## Ni2TiTa (P4/mmm)
TM results
volume per atom: 14 Å³/atom

## La2Zr2O7 (C2/m)
SCAN+rVV10 results
volume per atom: 18 Å³/atom
measured: La2Zr2O7 (Fd-3m): volume = 14.26 Å³/atom (diffraction)

## PdZrSi (Pnma)
HISS results
volume per atom: 16 Å³/atom

## TaVO5 (Pmc21), +1.5% biaxial strain in the (001) plane
DFT (PBEsol) results
volume per atom: 16 Å³/atom
measured: unstrained TaVO5 (Pnma): volume = 16.19 Å³/atom (diffraction)

## AgYBa2O4 (P4/mmm), at p = 20 GPa
rSCAN results
volume per atom: 17 Å³/atom

## Pb4MgSSe4 (I4/m), +0.5% (001) biaxial strain
PET-OMAD-S (machine-learned potential) results
volume per atom: 27 Å³/atom

## TlLa2NaS4 (P2/m)
DFT (r2SCAN) results
volume per atom: 28 Å³/atom

## BiBa2Cl (R-3m)
SCAN+rVV10 results
volume per atom: 39 Å³/atom